Computed values

| Compound | Space group | Case | Method | IP [eV] | measured |
|---|---|---|---|---|---|
| rutile-type silicon(IV) oxide (110) | - | slab thickness = 6.0 Å | PBE+D3(BJ) | 8.13 | SiO2 (amorphous): ionisation energy = 9.4 eV |
| lead monosulfide | - | ultrathin sheet | HSE06@PBE | 4.76 | - |
| PbBr2 | Cmce | sheet, 2 layers | r²SCAN+rVV10 | 7.19 | - |
| InI | - | (010) film, about 12 Å thick, with Na for the outermost In | PBEsol | 4.11 | - |
| θ-aluminum(III) oxide (100) | C2/m | slab thickness = 17.2 Å | PBEsol | 6.86 | - |
| NaBaP (101̄0) | P6̄2m | slab thickness = 20.4 Å | r²SCAN+D3(BJ)-ATM | 2.34 | - |
| tin(IV) oxide | - | (010) surface slab, ca. 12 Å thick | PBEsol | 7.30 | - |
| orthorhombic caesium lead bromide (010) | Pnma | slab thickness = 9.1 Å | revTPSS | 5.93 | CsPbBr3 (orthorhombic perovskite, Pnma): ionisation energy = 6.53 eV (film, UPS with fitted band onset) |
| ordered GaAs₀.₄Sb₀.₆ (100) | Imm2 | slab thickness = 4.2 Å | WC | 4.91 | - |
| CsCl-type caesium bromide (110) | - | slab thickness = 9.0 Å | LDA+SOC | 5.29 | CsBr (Pm-3m): ionisation energy = 7.29 eV (photoelectric threshold) |
| AlBN2 | P3m1 | (11-20) surface, 4.3 Å film | PBEsol | 4.97 | - |
| NaZnAs (100) | P4/nmm | slab thickness = 8.2 Å | vdW-DF-cx | 3.43 | - |
| ordered Cd₀.₅Hg₀.₅Se₀.₅Te₀.₅ (112̄0) | P3m1 | slab thickness = 4.5 Å | LDA | 5.70 | - |
| ilmenite-type zinc metatitanate (0001) | R3̄ | slab thickness = 13.8 Å | r2SCAN | 6.69 | - |
| w-boron nitride (112̄0) | P6₃mc | slab thickness = 6.4 Å | HSE06@PBE | 7.36 | - |
| MgP₂SnS₆ | - | ultrathin sheet | rSCAN | 5.96 | - |
| ordered Cd₀.₅Hg₀.₅Te (112̄0) | P3m1 | slab thickness = 4.6 Å | LAK | 5.48 | - |
| β-copper monochloride (112̄0) | - | slab thickness = 7.4 Å | PBE+D3(BJ) | 5.31 | - |
| Zn5S3Se2 | R3m | (11-20) surface, 3.9 Å film | PBEsol | 6.00 | - |
| rock-salt caesium chloride (110) | - | slab thickness = 9.7 Å | MS2 | 5.71 | CsCl (Pm-3m): ionisation energy = 7.71 eV (photoelectric threshold) |
| CuPt-ordered Ga₀.₅Al₀.₅As (112̄0) | - | slab thickness = 6.0 Å | LDA | 5.38 | - |
| Li4OI2 | - | sheet | HSE06 | 6.66 | - |
| YScN₂ (110) | P4/mmm | slab thickness = 7.1 Å | WC | 2.97 | - |
| In₂CS (112̄0) | R3m | slab thickness = 7.6 Å | LDA | 5.15 | - |